DFT results

| Crystal | Space group | Case | Method | Remark | Result | experiment |
|---|---|---|---|---|---|---|
| Ge(SeO3)2 | P21/c, monoclinic | - | HSE06+D3 | - | net magnetic moment 0.0 μB per atom | - |
| Zn2Al2S5 | P21, monoclinic | - | DFT-r2SCAN | - | electronic permittivity by r2SCAN 4.83 | - |
| orthorhombic LaFeO3 | - | - | Boltzmann equation in r2SCAN | without scattering by spins | ratio of the best direction's lattice thermal conductivity to the worst's at 300 K by the Boltzmann equation in r2SCAN 1.26; lattice thermal conductivity in its worst direction at 300 K by the Boltzmann equation in r2SCAN 3.88 W/(m K); mean lattice thermal conductivity at 300 K by the Boltzmann equation in r2SCAN 4.35 W/(m K); mean lattice thermal conductivity in r2SCAN at 300 K in grains of 20 nm 2.17 W/(m K) | - |
| Bi3AsSe2 | C2/c | - | r2SCAN+rVV10 | - | formation energy -0.1 eV per atom | - |
| orthorhombic perovskite SrZrO3 | Pnma, orthorhombic | - | strained cells' levels (r2SCAN, without spin-orbit coupling) | - | holes' deformation potential 3.3 eV | - |
| Cd5TeS4 | I-4, tetragonal | (132) surface | r2SCAN+rVV10 | - | surface energy 0.5 J/m² | - |
| CsIn5S8 | C2/m | (20-1) surface | DFT-r2SCAN | - | surface energy 0.2 J/m² | - |
| Sc2PdGe | Fm-3m | - | DFT-r2SCAN | - | density 6.08 g/cm³; energy above competing phases 82 meV/atom; states at Fermi level 0.55 per eV per atom | - |
| Cu2Fe3S10 | P1, triclinic | - | DFT-r2SCAN | - | density 4.76 g/cm³; energy above competing phases 50 meV/atom; cohesive energy 3.76 eV/atom; states at Fermi level 0.31 per eV per atom | - |
| Ag3Ga3SiS8 | P-4, tetragonal | - | DFT-HSE06 | - | formation energy -0.7 eV per atom | - |
| Bi4O7 | P-1, triclinic | - | DFT-HSE06 | - | calculated least direct gap 2.31 eV | band gap 1.89 eV (optical gap quoted from earlier work) |
| Na2MnTeO6 | R3, rhombohedral | - | DFT-HSE06 | - | birefringence at 193 nm on HSE06's bands 0.162; refractive index at 193 nm on HSE06's bands 2.01 | - |
| SrPrAl3O7 | Cmm2 | - | DFT-r2SCAN | - | shear modulus 61 GPa; Young's modulus 156 GPa | - |
| SrIn2 | P63/mmc, hexagonal | (10-13) surface | r2SCAN+rVV10 | - | surface energy 0.9 J/m² | - |
| CoPt3 | Pm-3m | - | DFT-r2SCAN | - | density 18.62 g/cm³; energy above competing phases 60 meV/atom; cohesive energy 5.49 eV/atom; states at Fermi level 1.54 per eV per atom | - |
| antifluorite Mg2Ge | Fm-3m | - | Boltzmann equation in r2SCAN | - | share of the lattice thermal conductivity that is tunnelling between modes at 300 K by the Boltzmann equation in r2SCAN 2.00 %; ratio of the best direction's lattice thermal conductivity to the worst's at 300 K by the Boltzmann equation in r2SCAN 1.00; lattice thermal conductivity in r2SCAN at 300 K in the worst direction 10.12 W/(m K); mean width of the phonons, as a share of their frequency, at 300 K by the Boltzmann equation in r2SCAN 1.10 %; mean lattice thermal conductivity at 300 K by the Boltzmann equation in r2SCAN 10.12 W/(m K) | thermal conductivity 6.6 W/(m K) (300 K) |